When GeSi3 (P21/m) is calculated with DFT (r2SCAN) (remark: without LO-TO splitting), the top zone-centre optical mode is 504 cm⁻¹. Measurements on Si0.75Ge0.25 (diamond-type random alloy, Fd-3m) find a highest zone-centre phonon of 502 cm⁻¹ (film, 300 K, Raman scattering).
When TlAgI2 (I4/mcm) ((001) in-plane biaxial strain of +0.5%) is calculated with DFT-PBEsol (remark: without LO-TO splitting), the top zone-centre optical mode is 137 cm⁻¹.
We ran CHGNet 0.3.0 (machine-learned potential) on WMoYCsO8 (P3m1) (remark: without LO-TO splitting) and found that its top zone-centre optical mode is 929 cm⁻¹.
When Pt2AgNi (P4/mmm) is calculated with MACE-MPA-0 (machine-learned potential) (remark: without LO-TO splitting), the top zone-centre optical mode is 198 cm⁻¹.